{"compound": "Ga₄Br₇", "space_group": "R3̄m", "method": "LDA", "mean electron mass [m_e]": 0.51}
{"compound": "rutile MgF2", "space_group": "P42/mnm", "system": "at 7.5 GPa", "method": "PBEsol", "volume [Å³/atom]": 10.2, "expt.": "MgF2 (P42/mnm) at ambient pressure: volume 10.88 Å³/atom (diffraction)"}
{"compound": "In2AsSb", "space_group": "P3m1", "method": "PBEsol", "volume [Å³/atom]": 31.4}
{"compound": "chalcopyrite CuAlS2", "space_group": "I-42d", "method": "r²SCAN0", "theoretical smallest direct gap [eV]": 4.038, "expt.": "band gap 3.5 eV (chalcopyrite, 298 K)"}